When Ba3 O9 Ti2 Zr1 (P4mm) (uniaxial strain ∥ [100]: +3%) is calculated with GGA-PBEsol, the strain energy per atom is 8.204 meV atom⁻¹ and the uniaxial stress σ (positive in tension) is 6.664 GPa. We ran GGA-PBE on Ba1 Cd3 Te4 (Pm3̄m) (remark: without LO-TO splitting) and found that its ω_max(Γ) is 172 1/cm. When Ag2 Nb1 O6 Ta1 (R3) is calculated with GGA-PBEsol, the electron effective mass m* is 0.59 m_0. We ran PET-OMat-S (machine-learned potential) on a 2D sheet of Bi2 S3 (ε_biax = -1% in plane) and found that its min. optical phonon freq. at Γ (imag. as negative) is 35.19 1/cm. When B2 LaHg is calculated with revPBE+D3(BJ), the bulk modulus K is 54 GPa. We ran r²SCAN on benitoite-type BaTiSi₃O₉ ((101̄0) biaxial strain, ε = -1%) and found that its strain energy per atom is 2.150 meV atom⁻¹ and its ⟨σ_∥⟩ (tension positive) is -2.391 GPa. When O6 Pb2 Ti1 Zr1 (P4/mmm) is calculated with GGA-PBEsol (remark: without LO-TO splitting), the ω_max(Γ) is 742 1/cm. When Mn4 Ni5 Pt1 (P4/mmm) is calculated with GGA-PBE, the net magnetic moment μ is 1.71 μB per atom. We ran GGA-PBE on orthorhombic tridymite (SiO₂) (C222₁) and found that its electron effective mass m* is 0.54 m_0. Measurements on SiO2 (amorphous) find an electron mass of 0.5 m_e (film, tunnelling effective mass, thermally grown thin oxide, Fowler-Nordheim tunnelling). When moissanite-6H (SiC) is calculated with GGA-PBE, the a is 3.095 Å, the unit cell dimension c is 15.19 Å, the calculated density is 3.172 g/cm3, the mean NN distance is 1.895 Å, the minimum first-shell distance around Si is 1.894 Å and the longest Si bond length in the first coordination shell is 1.904 Å. In experiments on SiC (P63mc), a = 3.08, c = 15.11 Å (α, hexagonal, 300 K) and the density is 3.22 g/cm³ (6H, ceramic, 298 K, hot-pressed SiC-N grade, minor sintering additives, about 0.6 wt% O). We ran GGA-PBE on C1 Ge1 Te4 (C2) and found that its average distance from the Te site to the atoms in its nearest-neighbour shell is 2.384 Å. We ran LDA on Hf3MoN4 (Imm2) and found that its near-Fermi-level density of states (DOS, window half-width ≈ 0.2 eV) is 0.336 states/eV per atom. When Ba2 Lu1 O6 Ru1 (Fm3̄m) is calculated with r²SCAN (remark: not the ground state), the maximum site-projected spin moment is 2.064 μ_B. Experimentally, it has an ordered moment of 2.43 μB (powder, for Ru, 5 K, elastic neutron scattering). When HfZr2TiO8 (I-42m) (+1.6% uniaxial strain along [001]) is calculated with HSE, the theoretical smallest valence-to-conduction band gap at the same k-point is 5.267 eV. When B1 Br2 O3 Rb1 Zn2 (R32) is calculated with PBEsol+D3 (remark: doubtful: it includes the strain energy of another functional's geometry), the ΔH_f is -1.82 eV per atom. We ran PET-OMAD-S (machine-learned potential) on InGaAlP3 (Imm2) (+2% biaxial strain in the (001) plane) and found that its volume per atom is 22.3 Å³/atom. We ran GGA-PBEsol on ordered InP₀.₅Sb₀.₅ (P4̄m2) and found that its ΔH_f is -0.09 eV per atom. When ordered CdSe₀.₅Te₀.₅ (R3m) is calculated with LDA, the G_VRH is 14.42 GPa, the Young's modulus E in the Hill approximation is 39.66 GPa, the single-crystal elastic constant C11 is 76.53 GPa, the single-crystal elastic constant C12 is 42.33 GPa and the single-crystal elastic constant C13 is 39.10 GPa. We ran GFN1-xTB (tight binding) on ordered In₀.₇₅Al₀.₂₅N (Pm) ((100) biaxial strain, ε = +0.75%) and found that its strain energy per atom is 0.833 meV atom⁻¹ and its ⟨σ_∥⟩ (tension positive) is 1.089 GPa. We ran PET-MAD-S 1.6+D3(BJ) (machine-learned potential) on InS (P-6m2) (on the lattice of InSe) and found that its min. optical phonon freq. at Γ (imag. as negative) is 12.25 1/cm. When Ga4Sb3Bi (P-4m2) is calculated with SevenNet-0+D3(BJ) (machine-learned potential), the min. optical phonon freq. at Γ (imag. as negative) is 38.71 1/cm. We ran HSEsol on YSc2In2N5 (I4mm) and found that its theoretical energy gap is 1.64 eV. When Au1 Cu9 In2 (P3m1) is calculated with AM05, the near-Fermi-level density of states (DOS, window half-width ≈ 0.4 eV) is 0.335 states/eV per atom. When Te-I ((101̄0) biaxial strain, ε = +0.75%) is calculated with GGA-PBEsol, the min. optical phonon freq. at Γ (imag. as negative) is 77.11 1/cm. We ran PET-OMat-S (machine-learned potential) on CoNiSi2 (Pmm2) and found that its volume per atom is 11.4 Å³/atom. We ran GGA-PBEsol on β-AlGaO₃ and found that its mean distance between the aluminum site and the 6 closest atoms is 1.929 Å. When N4 Pb1 Si2 (P2₁/m) is calculated with GFN1-xTB (tight binding), the volume per atom is 13.7 Å³/atom. We ran LAK on O6 Pb1 Ru2 Sr1 (P4/mmm) and found that its net magnetic moment μ is 0.42 μB per atom. When Hf1 Ni2 O6 Ti1 (R3) ((0001) biaxial strain, ε = -1.6%) is calculated with PET-OMat-S (machine-learned potential), the volume per atom is 10.7 Å³/atom. When F4 Li1 Sc1 (Cmmm) (under 1 GPa pressure) is calculated with GGA-PBEsol, the volume per atom is 11.4 Å³/atom. We ran HSE06@PBE on rhombohedral MoS₂ ((0001) biaxial strain, ε = -0.5%) and found that its theoretical smallest valence-to-conduction band gap at the same k-point is 2.353 eV. When Al1 Ga1 La2 S6 (P4/mmm) is calculated with GGA-PBEsol, the volume per atom is 20.1 Å³/atom.